Crystal; Symmetry; System; experiment; Functional; Remark; Result
MgZnHgTe3 (magnesium zinc mercury telluride); Imm2; (100) surface, 11.2 Å film; -; HSE03; -; electron affinity χ 3.77 eV
L10 PdAu; -; (110) surface, 6.0 Å film; -; CHGNet 0.3.0 (machine-learned potential); -; E_surf 0.78 J/m^2
MgCdZnO3 (magnesium cadmium zinc oxide); P3m1; point defect v_Cd^{0} (site 1 of 2), 36-atom cell; -; r²SCAN0+D4; doubtful; theoretical largest energy gap near the Fermi level 1.241 eV
hexagonal sodium antimonide; P63/mmc; (0001) surface, 14.3 Å film; Na3Sb (hexagonal, P63/mmc): band gap = 1.1 eV (n-type photocathode); HSE06@PBE; -; theoretical bandgap 1.08 eV
CdP2 (cadmium diphosphide); Pna21; point defect Li_i^{0}, 24-atom cell, P-rich; -; PET-OMat-S (machine-learned potential); -; ΔEf -0.26 eV
CuAl2-type iron distannide; -; (101) surface, 10.2 Å film; -; PET-OMat-S (machine-learned potential); not the ground state; E_surf 0.71 J/m^2
In4HfGeSi2O14; Cm; -; -; optB88-vdW; -; theoretical bandgap 2.39 eV
ordered Sn0.5Ge0.5SSe; Pm; two-dimensional (2D) nanosheet, 2 layers; -; HSE06@PBE; -; theoretical minimum direct band gap 0.921 eV
Hf-Ag-Zn-Ga compound Hf4AgZnGa6; C2/m; -; -; PET-OMAD-S (machine-learned potential); -; cell volume per atom 16.5 A^3/atom
HfTa2C3; I4/mmm; -; -; DFT (PBEsol); -; DOS near EF (about ±0.2 eV) 0.283 states/eV per atom
wurtzite magnesium telluride; P63mc; -; band gap = 3.49 eV (β, wurtzite, direct); hybrid DFT (HSE06); -; theoretical bandgap 3.28 eV
Fe3CoPdNi; Cm; (010) surface, 5.4 Å film; -; DFT (PBEsol); -; E_surf 2.54 J/m^2
ordered Cd0.2Zn0.8S; R3m; -; -; PET-OMat-S+D3(BJ) (machine-learned potential); -; "isotropic shear modulus μ (Hill approximation) 28.66 GPa; VRH-averaged elastic modulus E 75.80 GPa; elastic stiffness coefficient c11 115.2 GPa; elastic stiffness coefficient c12 49.32 GPa; elastic stiffness coefficient c13 44.43 GPa; elastic stiffness coefficient c33 134.1 GPa"
Co3Si (cobalt silicide); P63/mmc; (0001) surface, 7.9 Å film; -; DFT (PBEsol); -; E_surf 2.21 J/m^2
Cd2PCl; R3m; -; -; DFT (LDA); -; theoretical bandgap 0.00 eV
Li-Ga compound Li2Ga; -; (010)-oriented film, about 9 Å thick; -; DFT (PBEsol); doubtful; DOS near EF (about ±0.2 eV) 0.442 states/eV per atom
ordered Hf0.5Ti0.5VO4; Immm; -; -; DFT (r2SCAN); doubtful; "DOS near EF (about ±0.4 eV) 0.230 states/eV per atom; spin polarization near the Fermi level 99.06 %"
PbSnTe2; P4/mmm; (110) surface, 12.7 Å film; -; CHGNet 0.3.0 (machine-learned potential); -; E_surf 0.05 J/m^2
SnAsSe3; -; point defect Ga_Sn in a sheet, 1 in 6; -; DFT (PBEsol); -; workfunction 4.82 eV
monoclinic zirconia; P21/c; (010) surface, 10.5 Å film; bulk ZrO2 (P21/c): band gap = 5.3 eV; HSE06@PBE; -; theoretical bandgap 3.51 eV
Na3Ag2Cl5 (sodium silver chloride); Immm; (010) surface, 5.5 Å film; -; DFT (PBEsol); -; theoretical bandgap 2.26 eV
Li-Y-Bi compound Li3YBi2; P-3m1; point defect v_Y^{0}, 36-atom cell; -; DFT (PBE); -; "average outward relaxation of the first-neighbor shell around the defect -0.090 Å; maximum host-atom displacement 0.266 Å"
LaOI (lanthanum oxyiodide); P4/nmm; -; volume = 26.12 Å³/atom (diffraction); PBE+D3(BJ); -; cell volume per atom 25.6 A^3/atom
ordered Mg0.4Cd0.2Zn0.4O; Cm; point defect H_i^{0}, 30-atom cell, from the pure elements; -; DFT (PBEsol); doubtful: it relaxed to a cell whose proportions differ from the given one's by over 8%; ΔEf 0.08 eV
YInGe2O7; C2; -; -; MACE-MPA-0 (machine-learned potential); -; cell volume per atom 13.9 A^3/atom
C (carbon); -; point defect Li_C in a sheet, 1.39% Li; -; DFT (r2SCAN); doubtful; VBM depth below vacuum 3.88 eV
Ba-Au compound BaAu5; P6/mmm; point defect Ca_Ba, 1 in 6; -; MACE-MPA-0 (machine-learned potential); -; ΔE_sub 0.19 eV
Au-In-Ga compound Au2InGa2; P63/mmc; point defect B_i^{0}, 30-atom cell; -; DFT (r2SCAN); -; DOS near EF (about ±0.4 eV) 0.299 states/eV per atom
PdNiSi2 (palladium nickel silicide); Pmn21; -; -; MACE-MPA-0 (machine-learned potential); -; "isotropic shear modulus μ (Hill approximation) 66.63 GPa; VRH-averaged elastic modulus E 175.4 GPa; Hill-averaged Poisson ratio 0.317; aggregate compressional wave velocity VP 6.035 km s⁻¹; shear sound speed (polycrystalline) 3.127 km s⁻¹; Debye temperature ΘD from the average sound velocity 437.8 K"
TiPtSi (titanium platinum silicide); Pnma; -; -; CHGNet 0.3.0+D3(BJ) (machine-learned potential); -; cell volume per atom 14.4 A^3/atom
ordered Si2.25Ge0.75N4; P1; point defect v_N^{0} (site 3 of 16), 28-atom cell, from the pure elements; -; DFT (r2SCAN); doubtful: it includes the strain energy of another functional's geometry; ΔEf 5.98 eV
ordered Sn0.5Ge0.5O2; Cmmm; (010) surface, 6.6 Å film; -; DFT (PBEsol); -; "average distance from each atom to its closest neighbor 1.924 Å; geometric slab thickness excluding atomic radii 6.034 Å; minimum distance between any two atoms 1.838 Å"